| Compound | Symmetry | System | Theory | Energy of formation [eV/atom] | experimental value |
|---|---|---|---|---|---|
| HgS2 | Pbca, orthorhombic | no spin | hybrid DFT (HSE06) | -0.06 | - |
| Li6CaCl8 | Fm-3m, cubic | - | r²SCAN+rVV10 | -2.23 | - |
| rhombohedral YOF | - | - | DFT (r2SCAN) | -4.21 | formation enthalpy = -1235 kJ/mol (powder, 298 K, oxide melt drop solution calorimetry) |
| CsTaI6 | C2/c, monoclinic | - | r²SCAN+rVV10 | -0.88 | - |